Simulation summary

We ran DFT (PBEsol) on In4AlP4Sb (space group Imm2) (at 2 GPa) and found that its theoretical energy gap is 0.4 eV. When SiBr₄ (space group I4̄3m) is calculated with DFT (r2SCAN), the CBM effective mass is 1.34 m_0. We ran hybrid DFT (HSE06) on Nb₅VCoAg (space group Pmm2) and found that its theoretical energy gap is 0.0 eV. When In₂Ga₂P₃As (space group Pm) (+1.5% biaxial strain parallel to (001)) is calculated with SevenNet-l3i5 (machine-learned potential), the mean atomic volume is 25 Å3/atom. Experimentally, unstrained NiTiO3 (R-3) has a volume of 10.08 Å³/atom (diffraction). When ilmenite NiTiO₃ ([0001] axis strained uniaxially by +1%) is calculated with hybrid DFT (HSE06), the mean atomic volume is 10 Å3/atom. We ran PET-OMat-S (machine-learned potential) on CoNi₇B₄ (space group Amm2) and found that its formation enthalpy is -0.3 eV atom⁻¹. In the lab, unstrained Sr2MnWO6 (P21/c) shows a volume of 12.92 Å³/atom (diffraction). When Sr₂MnWO₆ (space group P2₁/c) (+2.4% biaxial strain parallel to (100)) is calculated with CHGNet 0.3.0 (machine-learned potential) (remark: not the ground state), the mean atomic volume is 14 Å3/atom. When YGe₃ (space group Cmcm) (+2% biaxial strain parallel to (100)) is calculated with r2SCAN+D3(BJ)-ATM, the DOS near E_F (about ±0.2 eV) is 0.298 states/eV per atom, the energy difference ΔE with respect to the unstrained lattice is 8.306 meV/atom and the mean in-plane normal stress in the tension-positive convention is 3.192 GPa. We ran PET-OMat-S (machine-learned potential) on Ba₄SnGeBi₄ (space group Cm) (+2.4% biaxial strain parallel to (010)) and found that its mean atomic volume is 41 Å3/atom. We ran PET-MAD-S 1.6 (machine-learned potential) on CsCuSe (space group P6₃/mmc) and found that its elastic tensor component C44 is 16.39 GPa, its polycrystalline Poisson's ratio ν (Hill average) is 0.238, its longitudinal wave speed c_L in a polycrystal is 3.446 km s⁻¹, its shear sound speed (polycrystalline) is 2.020 km s⁻¹ and its elastic-constant Debye temperature T_D is 218.1 K. We ran AM05 on Sr₂FeCrSe₆ (space group Fm3̄m) and found that its mean atomic volume is 23 Å3/atom. We ran MACE-MPA-0 (machine-learned potential) on AuPd2InSn4 (space group P-3m1) and found that its elastic tensor component C44 is 21.18 GPa, its polycrystalline Poisson's ratio ν (Hill average) is 0.379, its longitudinal wave speed c_L in a polycrystal is 3.211 km s⁻¹, its shear sound speed (polycrystalline) is 1.419 km s⁻¹ and its elastic-constant Debye temperature T_D is 166.8 K.